PET-MAD-S 1.6 (machine-learned potential) gives Ag2Ca3 [P-3m1] (remark: without LO-TO splitting) a top optical phonon of 181 cm⁻¹.
GGA-PBEsol gives Al2TiSr3O9 [P-3m1] (+1% isotropic strain within the (0001) plane) (remark: without LO-TO splitting) a top optical phonon of 735 cm⁻¹.
HISS gives Al2P [P-3m1] (remark: without LO-TO splitting) a top optical phonon of 396 cm⁻¹.
PET-OMAD-S (machine-learned potential) predicts that SnCuZr [P63mc] (+1% isotropic strain within the (0001) plane) (remark: without LO-TO splitting) has a top optical phonon of 206 cm⁻¹.
HSE gives Al2Ni5La [I4/mmm] (remark: without LO-TO splitting) a top optical phonon of 382 cm⁻¹.
SevenNet-0 (machine-learned potential) predicts that CoAuSr2Si2 [P-4m2] (remark: not the ground state; doubtful: it relaxed to a cell whose proportions differ from the given one's by over 8%; without LO-TO splitting) has a top optical phonon of 309 cm⁻¹.
r²SCAN predicts that KB2BiO6 [R-3] (fixed KB2SbO6 cell) (remark: without LO-TO splitting) has a top optical phonon of 1256 cm⁻¹.
HSE predicts that CuNiSr2Sb2 [P-6m2] (remark: without LO-TO splitting) has a top optical phonon of 202 cm⁻¹.
HSE gives AuCuZnAl [F-43m] (remark: without LO-TO splitting) a top optical phonon of 232 cm⁻¹.
PET-OMat-S (machine-learned potential) gives CaYNi2 [P4/mmm] (remark: without LO-TO splitting) a top optical phonon of 212 cm⁻¹.
r²SCAN predicts that HgZn2Se2Te [Cm] (remark: without LO-TO splitting) has a top optical phonon of 210 cm⁻¹.
rVV10 gives PtSn2Zr2S10 [P-3m1] (external pressure of 1.5 GPa) (remark: without LO-TO splitting) a top optical phonon of 346 cm⁻¹.
HSE06+D3 gives NO2 (nitrogen dioxide) [P-1] (external pressure of 4 GPa) (remark: without LO-TO splitting) a top optical phonon of 1912 cm⁻¹. As measured, NO2 (Im-3) at ambient pressure has a highest zone-centre phonon of 1724 cm⁻¹ (Raman).
PET-OMat-S (machine-learned potential) predicts that In4HgSb4Se [R3m] (fixed HgIn4As4Se cell) (remark: without LO-TO splitting) has a top optical phonon of 239 cm⁻¹.
PBEsol0 gives Zn2BN2Cl [C2/c] (remark: without LO-TO splitting) a top optical phonon of 1738 cm⁻¹.
GGA-PBEsol gives Pd3Zr [Pm-3m] (remark: without LO-TO splitting) a top optical phonon of 203 cm⁻¹.
HSE predicts that Ga2Al3Sb2As3 [Cm] (+1% isotropic strain within the (001) plane) (remark: without LO-TO splitting) has a top optical phonon of 352 cm⁻¹.
HSEsol gives FeSi2 [P4/mmm] (remark: without LO-TO splitting) a top optical phonon of 590 cm⁻¹.
PET-MAD-S 1.6 (machine-learned potential) predicts that Zr2Lu2O7 [C2/m] (remark: without LO-TO splitting) has a top optical phonon of 849 cm⁻¹.
PET-OMat-S (machine-learned potential) predicts that B20 manganese monosilicide [P213] (remark: without LO-TO splitting) has a top optical phonon of 460 cm⁻¹. When it is measured, the highest zone-centre phonon is 447 cm⁻¹ (single crystal, 288 K, Raman scattering).
GGA-PBEsol predicts that GaAg3Ca [I4mm] (remark: without LO-TO splitting) has a top optical phonon of 213 cm⁻¹.
GGA-PBEsol predicts that Li2RbAs [Fm-3m] (remark: without LO-TO splitting) has a top optical phonon of 243 cm⁻¹.
r²SCAN+D3(BJ)-ATM predicts that ZnGeO3 (zinc metagermanate) [Amm2] (+1.6% strain applied along the [010] axis) (remark: without LO-TO splitting) has a top optical phonon of 834 cm⁻¹.
GGA-PBEsol predicts that Cu2BaP2 [I4/mmm] (remark: without LO-TO splitting) has a top optical phonon of 292 cm⁻¹.
r²SCAN+rVV10 predicts that HfS2 (hafnium disulfide) [P63mc] (remark: without LO-TO splitting) has a top optical phonon of 335 cm⁻¹. In experiments on HfS2 (1T, P-3m1), the highest zone-centre phonon is 337.4 cm⁻¹ (single crystal, 300 K, Raman scattering).
r²SCAN gives Mg3BN3 (magnesium boron nitride) [P4/mmm] (external pressure of 15 GPa) (remark: without LO-TO splitting) a top optical phonon of 1855 cm⁻¹.
HSE gives Ni2B (dinickel boride) [I4/mcm] (+2.4% strain applied along the [001] axis) (remark: without LO-TO splitting) a top optical phonon of 452 cm⁻¹.
GGA-PBEsol predicts that Sr2ZrTiO6 [C2/m] (remark: without LO-TO splitting) has a top optical phonon of 805 cm⁻¹.
B1WC gives TiRuAl2 [F-43m] (at 12 GPa) (remark: without LO-TO splitting) a top optical phonon of 424 cm⁻¹.
r²SCAN predicts that 15R-zinc sulphide (+3.6% strain along [11-20], no Poisson relaxation) (remark: without LO-TO splitting) has a top optical phonon of 329 cm⁻¹. Measurements on unstrained ZnS (F-43m) find a highest zone-centre phonon of 277.5 cm⁻¹ (16 K, Raman scattering).
MACE-MPA-0 (machine-learned potential) gives HfNb4 [C2/m] (remark: without LO-TO splitting) a top optical phonon of 169 cm⁻¹.
r²SCAN+D3(BJ) gives Pt2SSe3 [Cm] (external pressure of 4 GPa) (remark: without LO-TO splitting) a top optical phonon of 323 cm⁻¹.